Calculated properties

RbNa4I5(010) (C2/m, monoclinic) (4.6 Å slab) was studied in LDA, where its electron affinity (EA) equals 1.95 eV.
Mn3Fe2Co2 (R3m, rhombohedral) was studied in MEAM (force field), where its lowest zone-centre optic mode frequency (negative when imaginary) equals 45.84 cm⁻¹.
β-GaS (P63/mmc) was studied in r2SCAN+D3(BJ), where its lattice parameter along the a axis equals 3.577 Å and its unit cell dimension c equals 15.47 Å. In the lab, it shows a = 3.587, c = 15.504 Å (2H hexagonal (beta), X-ray diffraction).
A neutral vacant N site (Va_N) (site 8 of 8) in YSc5Ga2N8 (Cm, monoclinic) (vs. pure elements, 48 atoms/cell) was studied in LDA (remark: doubtful: it includes the strain energy of another functional's geometry), where its defect formation energy equals 4.30 eV.
A thin film exposing the (101) face of VPd3Cu2 (t_film ≈ 13 Å, surface ∥ parent {301}_tet, Au replacing the outermost Cu) was studied in HISS, where its calculated band gap equals 0.00 eV.
Within PET-OMat-S (machine-learned potential), Fe substituting for Co in La5Co2Sn (Fmmm) (1 in 8) is found to have a substitution energy E_sub of 0.58 eV.
W2Cr (Cmcm, orthorhombic) was studied in PBEsol, where its calculated band gap equals 0.00 eV.
A 2D sheet of NbMoSe3Te (Pmn21, orthorhombic) (number of layers: 1) was studied in rVV10, where its heat of formation equals -0.46 eV per atom.
K2PdH6 (Fm-3m, cubic) was studied in SCAN+rVV10, where its cell volume per atom equals 14.4 Å³ per atom.
SrIr2SnSb (P4/nmm, tetragonal) was studied in r2SCAN-L, where its electronic density of states near the Fermi level (within about 0.2 eV) equals 0.581 states/eV per atom.
NbV2S6 (P-31m, trigonal) was studied in HSE06+D3(BJ), where its electronic density of states near the Fermi level (within about 0.4 eV) equals 0.225 states/eV per atom, its spin polarization ratio near the Fermi energy equals 87.25 % and its largest single-site spin moment (m_max) equals 1.428 μ_B.
Within r2SCAN, PtPd5(010) (C2/m, monoclinic) (4.1 Å slab) is found to have a workfunction of 4.61 eV.
Within MGGAC, the (10-10) surface of Ca2H3Br (P-3m1) (10.0 Å film) is found to have an electron affinity (EA) of 0.78 eV.
Zr5TiGa2C2 (Amm2, orthorhombic) was studied in SevenNet-l3i5 (machine-learned potential), where its polycrystalline shear wave velocity equals 2.704 km s⁻¹ and its θD from the mean sound velocity equals 347.9 K.
A neutral Pd interstitial in Pd5ZnP (P4/mmm) (28-atom cell) was studied in HSE06, where its electronic density of states near the Fermi level (within about 0.4 eV) equals 0.275 states/eV per atom.
Within SOGGA, a neutral vacant Pd site (Va_Pd) in Mg4Pd3 (R-3, rhombohedral) (28-site supercell, μ_Mg at the Mg-rich limit) is found to have a defect formation energy of 0.27 eV.